DFT results

| Crystal | Symmetry | System | Method | Remark | Result | observed |
|---|---|---|---|---|---|---|
| CaPtAl | Pbcm | (010) surface, 3.8 Å film | r2SCAN+SOC | doubtful: it includes the strain energy of another functional's geometry | surface energy 1.4 J/m² | - |
| Ca<sub>3</sub>V<sub>2</sub>O<sub>8</sub> | C2/m, #12 | - | HSE06 hybrid DFT | - | calculated widest gap near the Fermi level 5.067 eV; calculated gap between filled and empty levels 5.067 eV | Ca3V2O8 (R3c): band gap = 3.55 eV (powder, UV-vis diffuse reflectance) |
| ScTa<sub>2</sub>Ga<sub>4</sub>(101) slab | I4/mmm, #139 | 4.2 Å thick layer | DFT (PBEsol) | - | work function 4.6 eV | - |
| W<sub>2</sub>Rh<sub>9</sub>Ga | P4/mmm, #123 | Ta<sub>W</sub> center, on 1 of 8 sublattice sites | r2SCAN meta-GGA | - | lattice constant a 3.831 Å; lattice constant c 11.47 Å; mean distance from the doped site to its 12 nearest neighbours 2.721 Å; change in volume per atom 0.208 % | - |
| NaSrLaBr6 | P3 | neutral Br vacancy (next to 8 Br, 2 La, 1 Na and 1 Sr), 27-atom cell | DD-RSH-CAM | - | calculated widest gap near the Fermi level 3.983 eV; net spin moment of the cell 1 μB; largest spin moment on one atom 0.188 μB | - |
| CaRuO<sub>3</sub> | - | thin film exposing the (001) face, ca. 8 Å thick | r2SCAN meta-GGA | - | density of states within about 0.2 eV of the Fermi level 0.177 states/eV per atom; spin polarisation near the Fermi level -98.85 %; largest spin moment on one atom 1.536 μB | - |
| ZrInSeS | R3m | Nb substituting for Zr, 1 in 7 | DFT (PBEsol) | - | density of states within about 0.4 eV of the Fermi level 0.429 states/eV per atom | - |
| Ti<sub>4</sub>Co<sub>7</sub>Ge<sub>3</sub>Si<sub>3</sub> | R3m, #160 | v<sub>Ti</sub> (q = 0) center (12-fold site), 34-site supercell, all Δμ = 0 relative to the elemental phases | MS0 | doubtful: it includes the strain energy of another functional's geometry | formation energy 3.0 eV | - |
| Y<sub>2</sub>NiZnO<sub>6</sub> | R-3, #148 | - | r2SCAN meta-GGA | - | lattice constant a 5.432 Å; lattice constant c 12.55 Å | - |
| SnSi6CGe6 | P1 | neutral Ge vacancy (site 2 of 6), 28-atom cell, from the pure elements | AM05 | doubtful: it includes the strain energy of another functional's geometry | formation energy 2.7 eV | - |
| Ti<sub>2</sub>PtNi<sub>2</sub> | P4/mbm, #127 | - | HISS | - | density of states within about 0.2 eV of the Fermi level 0.304 states/eV per atom | - |
| cubic PdSe<sub>2</sub> | - | Co<sub>Pd</sub> center, 25% Co-doped | rev-vdW-DF2 | - | density of states within about 0.4 eV of the Fermi level 0.622 states/eV per atom | - |
| Nb<sub>3</sub>Ru | P4/mmm, #123 | Ti<sub>Nb</sub> center (next to 8 Nb), on 1 of 24 sublattice sites | HSE06 hybrid DFT | - | density of states within about 0.4 eV of the Fermi level 0.480 states/eV per atom | - |
| Ca<sub>5</sub>Ir<sub>3</sub>O<sub>12</sub> | P-62m, #189 | C<sub>O</sub> center (4-fold site), on 1 of 24 sublattice sites | SevenNet-l3i5 (machine-learned potential) | - | substitution energy 4.2 eV | - |
| C54 TiSi<sub>2</sub>(110) slab | Fddd, #70 | 4.1 Å thick layer | DFT-LDA | - | density of states within about 0.2 eV of the Fermi level 0.527 states/eV per atom | - |
| La<sub>2</sub>RhCo<sub>3</sub>As<sub>4</sub> | P-4m2, #115 | - | r2SCAN meta-GGA | - | bulk modulus 131 GPa | - |